Compound & Symmetry & Theory & Mean atomic volume [A^3/atom] & observed \\
\hline
ordered Na$_{2}$W$_{0.5}$Mo$_{1.5}$O$_{7}$ & Cmc2$_{1}$ & r²SCAN+rVV10 & 14.0 & - \\
NaTiTaS4 & P2/m & PBEsol & 19.7 & - \\
WNbHSe$_{4}$ & P$\bar{6}$m2 & optB86b-vdW & 18.8 & - \\
ZnOsMgH$_{6}$ & F$\bar{4}$3m & r²SCAN+D3 & 7.7 & - \\
NaLi2BiO4 & Cmmm & PBEsol & 11.2 & - \\
Hg$_{2}$BO$_{3}$ & C2/m & r²SCAN+rVV10 & 15.4 & - \\
In$_{2}$AuCa & Cmcm & r²SCAN+rVV10 & 23.2 & volume 23.29 Å³/atom (diffraction) \\
NaGeClF$_{2}$ & P2$_{1}$/m & r²SCAN+rVV10 & 18.3 & - \\